Computed values

CaSiSr (space group #62), under biaxial strain of +2% in the (001) plane by r²SCAN -> atomic volume 31.1 Å³ per atom; vs experiment: unstrained CaSiSr (Pnma): volume 30.63 Å³/atom (diffraction)
CMg3Te (space group #221), under biaxial strain of +1.2% in the (001) plane by GGA-PBE -> calculated bandgap energy 0.69 eV
CoCrGe2 (space group #4), -3% [001] uniaxial strain by GGA-PBEsol -> calculated bandgap energy 0.00 eV
Ca2FN (space group #164) by GLLB-SC -> electron effective mass 0.45 mₑ
Fe6Ge6Nb (space group #191) by GGA-PBEsol -> formation energy per atom -0.25 eV per atom
GeSi3C4 (space group R3m) by GFN1-xTB (tight binding) (remark: doubtful: it relaxed to a cell whose proportions differ from the given one's by over 8%) -> atomic volume 12.4 Å³ per atom
O2Si (space group #139) by GGA-PBEsol -> formation energy per atom -2.88 eV per atom; vs experiment: O2Si (P3121): formation enthalpy -910.9 kJ/mol, or -3.147 eV/atom (298 K, Kubaschewski thermochemical tables)
KRbSn2O3 (space group R-3m), -0.8% biaxial strain in the (0001) plane by PBE+D3(BJ) -> atomic volume 22.6 Å³ per atom
WO2 (space group P42/mnm), on the lattice of GeO2 by GGA-PBEsol -> density of states within about 0.2 eV of the Fermi energy 0.527 states/eV per atom
Bi2GaInO6 (space group P-6m2) by GGA-PBEsol -> atomic volume 14.4 Å³ per atom
S2Se2TaW (space group #187) by PBE+D3(BJ) -> atomic volume 19.3 Å³ per atom
BrGeI (space group #156), in the SnBrI lattice by optB88-vdW -> calculated lowest direct band-gap energy E_dir 2.203 eV
AlFeNi3Pd3 (space group #115) by PET-OMat-S (machine-learned potential) -> G_H 63.07 GPa, Hill Young's modulus E_H 166.3 GPa, C11 196.4 GPa, C12 130.7 GPa, C13 128.4 GPa, C33 204.8 GPa
KBBF (BBe2F2KO3) by GGA-PBEsol -> calculated lowest direct band-gap energy E_dir 5.963 eV; vs experiment: optical gap 8.45 eV (UV absorption edge)
CuF6Fe3O2 (space group #14) by PBE+U -> formation energy per atom -2.14 eV per atom
GeO4Si (space group #9), under biaxial strain of -1.6% in the (001) plane by GGA-PBE -> maximum distance from Si to its first-shell neighbors 1.639 angstrom, lattice strain Δd/d_0 of the (001) planes 0.479 %
NiSi2 (space group #225), -2% [001] uniaxial strain by r²SCAN (remark: without LO-TO splitting) -> highest phonon wavenumber at q = 0 (without LO–TO splitting) 359 cm⁻¹
K2NbO6Ta (space group #160) by GGA-PBE -> formation energy per atom -2.62 eV per atom
Y2MgP2Br2 (space group R3m) by DFT-LDA -> formation energy per atom -1.40 eV per atom
wurtzite GaP (space group P63mc) by WC -> reciprocal of the direction-averaged inverse hole effective mass 0.255 mₑ; vs experiment: GaP (phase not stated): hole mass 0.6 m_e (4 K)
AsNb2P (space group #8), +1% [100] uniaxial strain by PET-OMAD-S (machine-learned potential) -> atomic volume 16.5 Å³ per atom
HfO9Pb3Zr2 (space group #156) by r²SCAN -> atomic volume 14.6 Å³ per atom
Mo3Nb2W (space group #35), under biaxial strain of -3% in the (001) plane by GGA-PBE -> maximum distance from W to its first-shell neighbors 3.246 angstrom, lattice strain Δd/d_0 of the (001) planes 2.989 %
39R-CSi, +1.5% [0001] uniaxial strain by Tersoff (force field) -> E_strain 3.786 meV/atom, uniaxial tensile stress (negative in compression) 7.762 GPa
B2InP3 (space group #146), +2% equibiaxial strain in (11-20), other strain components zero by MACE-MPA-0+D3(BJ) (machine-learned potential) -> E_strain 8.520 meV/atom, ⟨σ_∥⟩ (tension positive) 3.967 GPa
OSSn (space group #198) by GGA-PBEsol (remark: doubtful) -> atomic volume 15.6 Å³ per atom
Al4Cu3Ni5 (space group #156), pressure: 15 GPa by GGA-PBEsol -> atomic volume 10.7 Å³ per atom
BiScO3 (space group R3c), -1% biaxial strain in the (0001) plane by GW (G0W0@PBEsol) -> calculated lowest direct band-gap energy E_dir 4.090 eV
PdPtSi2 (space group #31) by GGA-PBEsol -> density of states within about 0.2 eV of the Fermi energy 0.259 states/eV per atom
BrHg (space group #139), under uniaxial strain of +1.6% in the [100] direction, other dimensions fixed by rev-vdW-DF2 -> electron effective mass 0.32 mₑ
GeSi3W2 (space group #65), under uniaxial strain of -3% in the [100] direction, other dimensions fixed by SevenNet-0 (machine-learned potential) (remark: without LO-TO splitting) -> highest phonon wavenumber at q = 0 (without LO–TO splitting) 357 cm⁻¹
Co2Fe2Pt3 (space group #107) by DFT-LDA -> density of states within about 0.2 eV of the Fermi energy 0.920 states/eV per atom, spin polarization around the Fermi energy -53.03 %, largest local magnetic moment (spin contribution) 2.832 Bohr magnetons